First-principles data

PtAg (Pm-3m); PET-OMat-S (machine-learned potential); average volume per atom 16.6 Å^3/atom
niobium monoxide (Pm-3m); HSEsol+SOC; average volume per atom 12.1 Å^3/atom; vs lab value: volume = 12.44 Å³/atom (diffraction)
Y3AgZn2 (P4/mmm); MACE-MPA-0 (machine-learned potential); average volume per atom 23.4 Å^3/atom
Pt2B (P6_3/mmc), +2.25% biaxial strain in the (0001) plane; OFR2; average volume per atom 13.0 Å^3/atom
HfFeIrTl (F-43m); MACE-MPA-0 (machine-learned potential); average volume per atom 16.8 Å^3/atom
CaZnCl4 (I4_1/a); PBEsol; average volume per atom 22.7 Å^3/atom
CdZrNi2 (P4/mmm); HSE06; average volume per atom 15.9 Å^3/atom
CsRbSe (F-43m); r2SCAN; average volume per atom 47.2 Å^3/atom